Calculated properties

wurtzite boron monophosphide by CHGNet 0.3.0 (machine-learned potential) -> volume 12 Å³ per atom; vs observed: BP (F-43m): volume 11.68 Å³/atom (diffraction)
B1 strontium sulphide, biaxial ε∥ = -0.75%, (001) plane by PBEsol -> volume 26 Å³ per atom; vs observed: unstrained SrS (Fm-3m): volume 27.26 Å³/atom (diffraction)
Au1 Sn3 in Pm-3m by PET-OMAD-S (machine-learned potential) -> volume 24 Å³ per atom
Al2 Rh1 Ti1 in P4/mmm by PW91 -> volume 15 Å³ per atom
2H-SiC in P63mc, -0.8% biaxial strain in the (0001) plane by GFN1-xTB (tight binding) -> volume 11 Å³ per atom; vs observed: unstrained SiC (P63mc): volume 10.34 Å³/atom (diffraction)
Ir2P in Fm-3m by r²SCAN -> volume 14 Å³ per atom; vs observed: volume 14.19 Å³/atom (diffraction)
hexagonal diamond elemental silicon, external pressure of 4 GPa by PBE -> volume 20 Å³ per atom; vs observed: Si (Fd-3m) at ambient pressure: volume 20.02 Å³/atom (298 K, diffraction)
beta-strontium carbodiimide by rev-vdW-DF2 -> volume 17 Å³ per atom; vs observed: volume 17.12 Å³/atom (293 K, diffraction)
Ag1 Al2 Ti1 in P-6m2 by r²SCAN -> volume 16 Å³ per atom
Cu3P (cuprous phosphide) in P6_3/mmc by PBE+D3 -> volume 12 Å³ per atom; vs observed: Cu3P (P63cm): volume 12.48 Å³/atom (diffraction)
B2 TiRu in Pm-3m, at 6 GPa by PBEsol -> volume 14 Å³ per atom; vs observed: TiRu (Pm-3m) at ambient pressure: volume 14.47 Å³/atom (diffraction)
Ba4 O3 S1 in Pm-3m by PBEsol -> volume 24 Å³ per atom
NaCl-type strontium monoselenide, -2.4% uniaxial strain parallel to [110] by PBEsol -> volume 29 Å³ per atom; vs observed: unstrained SrSe (Fm-3m): volume 30.23 Å³/atom (diffraction)
gamma-titanium monoaluminide in P4/mmm, biaxial ε∥ = -1.5%, (001) plane by PBEsol -> volume 16 Å³ per atom
zircon-type LuPO4 in I41/amd by PET-OMAD-S (machine-learned potential) -> volume 12 Å³ per atom; vs observed: volume 11.45 Å³/atom (diffraction)
SnP3 (tin triphosphide) in R-3m by r²SCAN -> volume 21 Å³ per atom; vs observed: volume 20.65 Å³/atom (diffraction)
Cd1 O3 Pb1 in R-3c by MACE-MPA-0 (machine-learned potential) -> volume 15 Å³ per atom
famatinite Cu3SbS4 by PET-MAD-S 1.6 (machine-learned potential) -> volume 19 Å³ per atom; vs observed: volume 19.49 Å³/atom (diffraction)
wurtzite gallium(III) nitride in P6_3mc, biaxial ε∥ = -1%, (0001) plane by GFN1-xTB (tight binding) -> volume 13 Å³ per atom; vs observed: unstrained GaN (P63mc): volume 11.52 Å³/atom (diffraction)
Al1 B1 Sb2 in R3m by PET-OMAD-S (machine-learned potential) -> volume 23 Å³ per atom
Zr2Ni in I4/mcm by PBEsol -> volume 18 Å³ per atom; vs observed: volume 18.32 Å³/atom (diffraction)
LaYO3 in P-6m2 by PBE -> volume 21 Å³ per atom
alpha-elemental boron, biaxial ε∥ = -3%, (0001) plane by PET-OMat-S (machine-learned potential) -> volume 7 Å³ per atom; vs observed: unstrained B (R-3m): volume 7.32 Å³/atom (diffraction)
rock-salt calcia in Fm-3m, +1.6% uniaxial strain parallel to [111] by rev-vdW-DF2 -> volume 14 Å³ per atom; vs observed: unstrained CaO (Fm-3m): volume 13.91 Å³/atom (diffraction)